formula  symmetry  system  experimental value  method  remark  result
Li2SrNb2O7  #139  -  -  WC  -  CBM effective mass 0.40 m0
cubic SnTe  -  -  volume = 31.55 Å³/atom (diffraction)  DFT-LDA  -  volume per atom 30.8 Å3/atom
AgIn  #123  (001) biaxial strain, ε = +3.6%  -  DFT (PBE)  -  lowest zone-centre optic mode frequency (negative when imaginary) 78.54 cm-1
Hf2SSe3  -  sheet  -  DFT (PBEsol)  -  average nearest-neighbor distance 2.587 Å; vertical distance between the top and bottom atoms 3.181 Å; cell length a 3.678 Å; unit-cell edge length b 6.365 Å; Hf-site bond length averaged over the 6 nearest neighbours 2.622 Å
WC-type CrC  -  -3% biaxial strain in (0001), no Poisson relaxation  -  PW91  -  average DOS within approximately ±0.2 eV of the Fermi level 0.294 states/eV per atom; ⟨v_F⟩ 4.013 10⁵ m/s; ΔE vs. the undeformed cell 40.09 meV per atom; average in-plane stress (σ_xx + σ_yy)/2 (tensile > 0) -26.62 GPa
Mg2Cd6S3Se5  Cm  +2% biaxial strain in the (001) plane  -  DFT (PBE)  -  volume per atom 28.1 Å3/atom
GaAlO3  #161  -2% uniaxial deformation along [0001]  -  DFT (PBEsol)  -  ΔE vs. the undeformed cell 3.998 meV per atom; σ_uniaxial (tensile > 0) -6.662 GPa
InGaBSb3  #8  -  -  PBE+D3(BJ)  -  average DOS within approximately ±0.4 eV of the Fermi level 0.114 states/eV per atom
W  Im-3m  -  C44 = 151 GPa (bcc, single crystal, 298 K)  r2SCAN meta-GGA  -  c44 151.8 GPa
PbZnSSe  #187  -  -  HSE03  -  calculated bandgap energy 0.00 eV
InCu7O4  #10  -  -  DFT (PBEsol)  -  cell length a 4.292 Å; crystal density 6.240 g/cm3; average nearest-neighbor distance 1.889 Å; lattice angle β of the conventional cell 100.8 degrees; shortest O–X distance (X in the first shell) 1.829 Å; distance from O to its farthest first-shell neighbor 1.862 Å
CrMoO6  Pmm2  on the lattice of WMoO6  -  DFT (PBE)  doubtful  average DOS within approximately ±0.2 eV of the Fermi level 0.208 states/eV per atom
t-Te  -  -  C44 = 30.9 GPa (at room temperature, on a single crystal), Poisson's ratio = 0.33 (hexagonal), longitudinal speed of sound = 2610 m/s, transverse speed of sound = 1.41 km/s (polycrystal, 98% dense, ultrasonic pulse-echo), Debye temperature = 153 K (low-temperature value)  DFT (PBEsol)  doubtful  c44 48.23 GPa; VRH Poisson's ratio 0.235; polycrystalline longitudinal sound velocity 3.272 km s⁻¹; polycrystalline shear wave velocity 1.925 km s⁻¹; θ_D from elastic constants 200.3 K
IrCo  R-3m  +3.6% uniaxial strain along [11-20]  -  DFT-LDA  doubtful  ΔE vs. the undeformed cell 22.79 meV per atom
AgCoPdSn  #6  -  -  vdW-DF-cx  -  average DOS within approximately ±0.2 eV of the Fermi level 0.930 states/eV per atom; electron spin polarization in an energy window around E_F -56.60 %; maximum site-projected spin moment 1.371 μ_B
ScGa2AlN4  P4mm  -  -  MACE-MPA-0 (machine-learned potential)  -  volume per atom 10.0 Å3/atom